DFT results

compound	space group	case	measured	method	remark	computed E_g [eV]
ScMoN3	Ama2	+4.5% biaxial strain in the (100) plane, other dimensions held	-	HSE06 hybrid DFT	-	1.7
InAl₃As₄	I4/mmm	-	-	MS1	-	0.0
MgCdHgSe₃	Cm	-	-	r2SCAN meta-GGA	-	1.1
KTaP₂	I-42d	-	-	GW (G0W0@PBEsol)	-	1.3
BaYNi₂Si₂	P4mm	-	-	HSE06 hybrid DFT	doubtful: it relaxed to a cell whose proportions differ from the given one's by over 8%	0.0
Sr₂GeSe₃	P-3m1	-	-	r2SCAN0	-	2.9
Y2Sc2InN5	R3m	-	-	HSE06 hybrid DFT	-	1.6
InAl₂PAs₂	Imm2	-	-	HSE06 hybrid DFT	-	2.2
MgZnO₂	Cm	-	MgZnO2 (alloy, P63mc): band gap 4.5 eV (film)	DD-r2SCANH	-	5.1
VFe	P21/m	-	-	DFT-LDA	not the ground state	0.0
AlNbO₄	I4₁md	-	-	HSE12s	-	4.1
AlSiCN	P3m1	-	-	DFT-LDA	-	3.3